DFT results

With r2SCAN, corrected for spin-orbit coupling, we obtain for Pb5(PO4)3Cl (P63/m) a calculated least direct gap of 3.63 eV. Calculations on YbAs (Fm-3m) with BEEF-vdW yield a lattice constant a of 5.877 Å. Measurements on it find a = 5.698 Å (diffraction). Calculations on zincblende BP with vdW-DF-cx yield a longitudinal speed of sound of 11.3 km/s, a transverse speed of sound of 7.36 km/s and a Debye temperature of 1055 K. Experimentally, it has a Debye temperature of 975 K (adamantine, single crystal). Calculations on VOCl (Pmmn, No. 59) with PBE0 yield a calculated band gap of 3.8 eV. Experiment gives it a band gap of 2.0 eV (orthorhombic layered oxyhalide (FeOCl type), optical absorption).